{"compound": "MoGe2", "space_group": "Fddd", "method": "MS2", "remark": "doubtful: it relaxed to a cell whose proportions differ from the given one's by over 8%", "average volume per atom [A^3/atom]": 14.8, "expt.": "MoGe2 (Pnma): volume = 15.65 Å³/atom (diffraction)"}
{"compound": "C3 Hf2 W1", "space_group": "P-3m1, trigonal", "method": "PET-OMat-S (machine-learned potential)", "average volume per atom [A^3/atom]": 11.7}